SrInVO4 (I4mm) by r²SCAN (remark: doubtful: the cells may be in different spin or electronic states, so their differences needn't come from the stated change) -> a-axis length 3.802 Å, cell parameter along the c axis 12.73 Å, D_calc 5.727 g/cm^3, mean distance to the closest neighbouring atom 2.085 Å, shortest In–neighbor distance in the first coordination shell 2.524 Å, longest In bond length in the first coordination shell 2.720 Å
lithium tin nitride Li2SnN2 (No. 164), +0.5% uniaxial strain parallel to [0001] by PBEsol -> a-axis length 3.255 Å, cell parameter along the c axis 5.468 Å, D_calc 5.316 g/cm^3, mean distance to the closest neighbouring atom 2.093 Å, shortest N–neighbor distance in the first coordination shell 2.054 Å, longest N bond length in the first coordination shell 2.250 Å
K2SeBr6 (No. 225), P = 3 GPa by r²SCAN -> a-axis length 10.05 Å, D_calc 4.159 g/cm^3, mean distance to the closest neighbouring atom 2.766 Å, shortest Se–neighbor distance in the first coordination shell 2.541 Å, longest Se bond length in the first coordination shell 2.541 Å, dilatation ΔV/V -11.80 %; vs experiment: K2SeBr6 (K2PtCl6 type, Fm-3m) at ambient pressure: a = 10.36 Å
ordered Hf0.5Zr0.5Cl3 (No. 149), P = 3 GPa by PBE+D3(BJ) -> a-axis length 5.915 Å, cell parameter along the c axis 5.728 Å, D_calc 4.615 g/cm^3, mean distance to the closest neighbouring atom 2.486 Å
WC-type NbN, -1% uniaxial strain parallel to [0001] by LDA -> a-axis length 2.925 Å, cell parameter along the c axis 2.811 Å, D_calc 8.524 g/cm^3, mean distance to the closest neighbouring atom 2.197 Å, shortest Nb–neighbor distance in the first coordination shell 2.197 Å, longest Nb bond length in the first coordination shell 2.197 Å; vs experiment: unstrained NbN (WC type, P-6m2): a = 2.95 Å (Nb-rich limit of homogeneity range); unstrained NbN (phase not stated): density = 8470 kg/m³
Li2PdP2O7 (No. 74) by PBE -> a-axis length 6.507 Å, lattice constant b 13.16 Å, cell parameter along the c axis 7.309 Å, D_calc 3.122 g/cm^3, mean distance to the closest neighbouring atom 1.656 Å, shortest Li–neighbor distance in the first coordination shell 1.969 Å; vs experiment: a = 12.586, b = 7.495, c = 5.812 Å (powder XRD, on the paper's own axes)
niobium tungsten molybdenum selenide Nb2WMoSe8 (No. 44) by r2SCAN+rVV10 -> a-axis length 3.385 Å, lattice constant b 26.00 Å, cell parameter along the c axis 5.866 Å, D_calc 7.061 g/cm^3, mean distance to the closest neighbouring atom 2.564 Å
CdSnSTe (No. 123), P = 4 GPa by r²SCAN -> a-axis length 4.194 Å, cell parameter along the c axis 5.655 Å, D_calc 6.522 g/cm^3, mean distance to the closest neighbouring atom 2.828 Å, mean bond length between the Cd site and its 6 nearest neighbours 2.920 Å
KNO3 phase IV (Pnma), +1% biaxial strain in the (001) plane by LDA -> a-axis length 5.939 Å, lattice constant b 5.315 Å, cell parameter along the c axis 8.838 Å, D_calc 2.407 g/cm^3, mean distance to the closest neighbouring atom 1.541 Å, shortest O–neighbor distance in the first coordination shell 1.251 Å; vs experiment: KNO3 (Pnma): a = 6.431 Å (on the paper's own axes); unstrained KNO3 (Pnma): density = 2.109 g/cm³ (specific gravity)
titanium vanadium oxide TiV3O8 (No. 10), ε_biax = +0.5% in the (001) plane by r²SCAN -> a-axis length 4.583 Å, lattice constant b 2.883 Å, cell parameter along the c axis 9.089 Å, D_calc 4.545 g/cm^3, mean distance to the closest neighbouring atom 1.910 Å, shortest O–neighbor distance in the first coordination shell 1.883 Å
ScBiO2Te (I4mm), -2% biaxial strain in the (110) plane by PBEsol -> a-axis length 3.799 Å, cell parameter along the c axis 12.01 Å, D_calc 7.928 g/cm^3, mean distance to the closest neighbouring atom 2.371 Å, shortest Bi–neighbor distance in the first coordination shell 2.305 Å, longest Bi bond length in the first coordination shell 2.305 Å
Hf2GeSiO8 (I-4) by PBE -> a-axis length 4.815 Å, cell parameter along the c axis 10.58 Å, D_calc 7.933 g/cm^3, mean distance to the closest neighbouring atom 1.793 Å
strontium palladium germanide SrPd2Ge2 (No. 139), P = 8 GPa by r²SCAN -> a-axis length 4.284 Å, cell parameter along the c axis 10.06 Å, D_calc 8.020 g/cm^3, mean distance to the closest neighbouring atom 2.643 Å; vs experiment: SrPd2Ge2 (ThCr2Si2 type, I4/mmm) at ambient pressure: a = 4.42, c = 10.104 Å (X-ray powder diffraction)
La2YScO6 (Pm) by PBE -> a-axis length 6.343 Å, lattice constant b 4.048 Å, cell parameter along the c axis 6.758 Å, D_calc 5.029 g/cm^3, mean distance to the closest neighbouring atom 2.159 Å, β (conventional cell) 105.0 deg
intermetallic AgIn2 (No. 160) by PBE -> a-axis length 3.428 Å, cell parameter along the c axis 21.04 Å, D_calc 7.852 g/cm^3, mean distance to the closest neighbouring atom 2.969 Å, shortest In–neighbor distance in the first coordination shell 2.968 Å, longest In bond length in the first coordination shell 3.428 Å
hafnium tantalum selenide HfTaSe4, free-standing 2D crystal by PBE -> a-axis length 3.620 Å, lattice constant b 6.287 Å, mean distance to the closest neighbouring atom 2.630 Å, thickness t measured between outermost atomic centres 3.257 Å
MgCdZn2Si2O8 (No. 5), ε_biax = -1% in the (010) plane by r²SCAN -> a-axis length 9.553 Å, lattice constant b 7.145 Å, cell parameter along the c axis 6.516 Å, D_calc 4.477 g/cm^3, mean distance to the closest neighbouring atom 1.741 Å, shortest Cd–neighbor distance in the first coordination shell 2.132 Å
Ga2TeSe (P-3m1), -2% biaxial strain in the (0001) plane by PBE+D3(BJ) -> a-axis length 3.855 Å, cell parameter along the c axis 16.44 Å, D_calc 5.432 g/cm^3, mean distance to the closest neighbouring atom 2.504 Å, shortest Se–neighbor distance in the first coordination shell 2.504 Å, longest Se bond length in the first coordination shell 2.504 Å
Ge2Sb2Te5 (No. 8) by r²SCAN -> a-axis length 13.60 Å, lattice constant b 6.083 Å, cell parameter along the c axis 9.590 Å, D_calc 5.954 g/cm^3, mean distance to the closest neighbouring atom 2.817 Å, β (conventional cell) 133.8 deg; vs experiment: Ge2Sb2Te5 (trigonal, P-3m1): density = 6.35 g/cm³ (single crystal, X-ray density)
calcium lead hafnium oxide CaPbHf2O6 (No. 38) by r²SCAN -> a-axis length 4.093 Å, lattice constant b 8.072 Å, cell parameter along the c axis 8.186 Å, D_calc 8.597 g/cm^3, mean distance to the closest neighbouring atom 2.125 Å
GaAlNAs (No. 156) by PBEsol -> a-axis length 3.520 Å, cell parameter along the c axis 5.985 Å, D_calc 4.799 g/cm^3, mean distance to the closest neighbouring atom 2.084 Å, shortest Ga–neighbor distance in the first coordination shell 1.969 Å, longest Ga bond length in the first coordination shell 1.969 Å
scandium indium aluminum nitride Sc2In3AlN6 (No. 25) by PBEsol -> a-axis length 3.173 Å, lattice constant b 4.543 Å, cell parameter along the c axis 9.552 Å, D_calc 6.578 g/cm^3, mean distance to the closest neighbouring atom 2.200 Å, shortest Sc–neighbor distance in the first coordination shell 2.154 Å
Sc2CN (No. 166) by PBE -> a-axis length 3.207 Å, cell parameter along the c axis 16.38 Å, D_calc 3.959 g/cm^3, mean distance to the closest neighbouring atom 2.281 Å
zirconium tungsten silicide ZrWSi2 (No. 47), P = 3 GPa by r²SCAN -> a-axis length 3.513 Å, lattice constant b 3.888 Å, cell parameter along the c axis 4.608 Å, D_calc 8.739 g/cm^3, mean distance to the closest neighbouring atom 2.620 Å, shortest Si–neighbor distance in the first coordination shell 2.620 Å
fluorite-type LuH2 (No. 225), ε_biax = -1% in the (111) plane by PBEsol -> a-axis length 4.937 Å, D_calc 9.770 g/cm^3, mean distance to the closest neighbouring atom 2.135 Å, shortest Lu–neighbor distance in the first coordination shell 2.135 Å, longest Lu bond length in the first coordination shell 2.146 Å, strain perpendicular to the (111) plane 0.438 %; vs experiment: unstrained LuH2 (cubic fluorite-type, Fm-3m): a = 5.033 Å (powder); unstrained LuH2 (fluorite, Fm-3m): density = 9.22 g/cm³
BeSnCTe (I212121), at 1.5 GPa by r²SCAN -> a-axis length 5.130 Å, lattice constant b 5.198 Å, cell parameter along the c axis 11.44 Å, D_calc 5.819 g/cm^3, mean distance to the closest neighbouring atom 2.146 Å, shortest Te–neighbor distance in the first coordination shell 2.641 Å
vanadium boride V3B4 (No. 71), ε_biax = +2% in the (010) plane by r²SCAN -> a-axis length 3.029 Å, lattice constant b 2.997 Å, cell parameter along the c axis 13.43 Å, D_calc 5.343 g/cm^3, mean distance to the closest neighbouring atom 1.977 Å, shortest B–neighbor distance in the first coordination shell 1.756 Å; vs experiment: V3B4 (Immm): a = 2.982, b = 3.06, c = 13.225 Å (295 K, diffraction, on the paper's own axes); unstrained V3B4 (Immm): density = 5.5 g/cm³ (given as specific gravity)
Pb2MgSSe2 (No. 71) by PBEsol -> a-axis length 4.055 Å, lattice constant b 5.969 Å, cell parameter along the c axis 12.44 Å, D_calc 6.937 g/cm^3, mean distance to the closest neighbouring atom 2.791 Å, shortest Se–neighbor distance in the first coordination shell 2.724 Å
platinum nickel carbide PtNiC (No. 43) by PBE -> a-axis length 8.510 Å, lattice constant b 10.32 Å, cell parameter along the c axis 6.242 Å
Sc5InN6 (C2/m), +1% biaxial strain in the (100) plane by PBEsol -> a-axis length 10.50 Å, lattice constant b 3.219 Å, cell parameter along the c axis 9.093 Å, D_calc 5.080 g/cm^3, mean distance to the closest neighbouring atom 2.223 Å, shortest Sc–neighbor distance in the first coordination shell 2.199 Å
In2GaAlSbAs3 (Pmm2), +1% uniaxial strain along [010] by PBEsol -> a-axis length 4.238 Å, lattice constant b 8.539 Å, cell parameter along the c axis 5.942 Å, D_calc 5.196 g/cm^3, mean distance to the closest neighbouring atom 2.547 Å, shortest Sb–neighbor distance in the first coordination shell 2.613 Å
half-Heusler TiCoSb, ε_biax = -1.2% in the (111) plane by PBE -> a-axis length 5.863 Å, D_calc 7.535 g/cm^3, mean distance to the closest neighbouring atom 2.526 Å, shortest Co–neighbor distance in the first coordination shell 2.522 Å, longest Co bond length in the first coordination shell 2.588 Å, strain perpendicular to the (111) plane 1.031 %; vs experiment: unstrained TiCoSb (half-Heusler, MgAgAs type, F-43m): a = 5.882 Å (ceramic, 300 K, X-ray powder diffraction with Ge standard)